Calculations on Al$_{9}$Co$_{2}$Y (P6/mmm) with r2SCAN meta-GGA yield an atomic volume of 17 Å³/atom.
With r2SCAN meta-GGA, we obtain for La2YRu (Pnma) an atomic volume of 30 Å³/atom.
With r2SCAN meta-GGA, we obtain for AlZrSc (P4/nmm) an atomic volume of 21 Å³/atom.
With r2SCAN meta-GGA, we obtain for Ga$_{4}$Pt$_{2}$Mg$_{3}$ (C2/m) an atomic volume of 17 Å³/atom.
With r2SCAN meta-GGA, we obtain for Zr$_{11}$Sb$_{18}$ (I-42d) an atomic volume of 24 Å³/atom. When Zr11Sb18 (I-42d) is measured, the volume is 23.73 Å³/atom (293 K, diffraction).
With r2SCAN meta-GGA, we obtain for HgHo (Pm-3m) an atomic volume of 25 Å³/atom. In the lab, HgHo (Pm-3m) shows a volume of 24.23 Å³/atom (diffraction).
With r2SCAN meta-GGA, we obtain for Rh$_{3}$MoTi$_{4}$ (I4/mmm) an atomic volume of 15 Å³/atom.
With r2SCAN meta-GGA, we obtain for AuRh$_{2}$NiSc$_{4}$ (R-3m) an atomic volume of 17 Å³/atom.
With r2SCAN meta-GGA, we obtain for AgTh$_{2}$P$_{3}$O$_{12}$ (Cc) an atomic volume of 13 Å³/atom.
Calculations on Pt3InSb2 (Cmcm) with r2SCAN meta-GGA yield an atomic volume of 20 Å³/atom.
With r²SCAN+rVV10, we obtain for Mg$_{2}$KCs$_{3}$I$_{8}$ (P-3m1) an atomic volume of 48 Å³/atom.
Calculations on MoInBiO$_{6}$ (P-31c) with r2SCAN meta-GGA yield an atomic volume of 14 Å³/atom.